First-principles data

According to GGA-PBEsol, the Sc$_{4}$InN$_{5}$ (1 1 0) surface [I4/mmm] (t$_{film}$ = 6.8 Å) has a calculated bandgap of 0.92 eV.
According to GGA-PBEsol, the WMnCo$_{2}$P$_{2}$ (1 0 0) surface [Pmn2$_{1}$] (t$_{film}$ = 5.3 Å) has a calculated bandgap of 0.00 eV.
At the GGA-PBEsol level, the TiTaN$_{2}$ (10-10) surface [P-3m1] (t$_{film}$ = 12.7 Å) shows a calculated bandgap of 0.00 eV.
At the GW (G0W0@PBEsol) level, PbGeSe2 [Pmc21] shows a calculated bandgap of 0.82 eV.
At the HSE level, the (010) surface of ScAlN2 [Pmmn] (10.9 Å film) shows a calculated bandgap of 2.29 eV.
According to GGA-PBE, a two-dimensional crystal of WMo$_{2}$S$_{6}$ [Cm] (1-layer) has a calculated bandgap of 1.83 eV.
According to PBE0@PBE, the α-potassium acid fluoride (1 0 0) surface (t$_{film}$ = 8.4 Å) has a calculated bandgap of 9.67 eV.
According to WC, the HfTiSe$_{4}$ (0 1 0) surface [Pc] (t$_{film}$ = 6.5 Å) has a calculated bandgap of 1.02 eV.
According to DFT-LDA, the hexagonal trirubidium arsenide (0001) surface (t$_{film}$ = 16.3 Å) has a calculated bandgap of 0.00 eV.
At the r²SCAN level, the (001) surface of rock-salt MgS [Fm-3m] (7.8 Å film) shows a calculated bandgap of 3.39 eV.
Experimentally, bulk CdSe (zincblende, F-43m) has a band gap of 1.7 eV (300 K). According to GGA-PBEsol, the sphalerite-type cadmium(II) selenide (1 1 0) surface (t$_{film}$ = 8.8 Å) has a calculated bandgap of 1.33 eV.
According to HSE06@PBE, the (010) surface of In3Al2P4Sb [Cm] (4.1 Å film) has a calculated bandgap of 2.29 eV.
When TiZrO4 (alloy, Pbcn) is measured, the band gap is 3.65 eV (diffuse reflectance at room temperature). According to HSE, TiZrO$_{4}$ [I-4m2] has a calculated bandgap of 3.68 eV.
At the HSE06@PBE level, MgP$_{2}$SnS$_{6}$ [C2] shows a calculated bandgap of 2.28 eV.
According to GGA-PBEsol, the IrPdSi$_{2}$ (1 0 0) surface [Pmn2$_{1}$] (t$_{film}$ = 7.0 Å) has a calculated bandgap of 0.00 eV.
According to GGA-PBEsol, the Li$_{4}$SrN$_{2}$ (1 1 0) surface [I4$_{1}$/amd] (t$_{film}$ = 4.0 Å) has a calculated bandgap of 0.00 eV.
According to HSE06@PBE, In$_{3}$P$_{2}$As [P3m1] has a calculated bandgap of 0.82 eV.
At the GGA-PBE level, the Mo$_{3}$CrN$_{4}$ (10-10) surface [P-3m1] (t$_{film}$ = 12.3 Å) (remark: doubtful) shows a calculated bandgap of 0.00 eV.
At the HSEsol level, SnPb$_{2}$HgSeTe$_{3}$ [Pm] (remark: doubtful: the step to a band edge, which was taken from another method's bands, may not hold here) shows a calculated bandgap of 0.00 eV.
Experimentally, SnO (P4/nmm) has an optical gap of 4.2 eV (nanostructure, 1 layer, electron energy-loss onset). At the r²SCAN+rVV10 level, a two-dimensional crystal of SnO (tin(II) oxide) [Pmn2$_{1}$] (2 monolayers) shows a calculated bandgap of 2.39 eV.
According to GGA-PBE, Li$_{4}$ZnCdCl$_{8}$ [F-43m] has a calculated bandgap of 3.81 eV.
At the r²SCAN level, RbSbF$_{6}$ (rubidium hexafluoroantimonate) [R-3] shows a calculated bandgap of 6.27 eV.
According to DFT-LDA, the (11-20) surface of In2AlP2As [P3m1] (6.1 Å film) has a calculated bandgap of 0.50 eV.
According to GGA-PBEsol, a (001)-cut slab of AuCuFe$_{2}$Bi$_{2}$ (around 8 angstroms thick, outermost bismuth swapped out for phosphorus) has a calculated bandgap of 0.00 eV.